Formula	Space group	Method	Result	experimental value
CuAu-ordered CuInS2	#115	PBEsol	atomic volume 20.8 Å³ per atom	CuInS2 (I-42d): volume = 21.20 Å³/atom (diffraction)
CsLiMgS2	I-4m2	PBE0	atomic volume 24.9 Å³ per atom	-
VRu2Si	P4/mmm	SCAN+rVV10	formation energy -0.64 eV per atom	-
Cs3OI	Pm-3m	LDA	incompressibility 21 GPa	-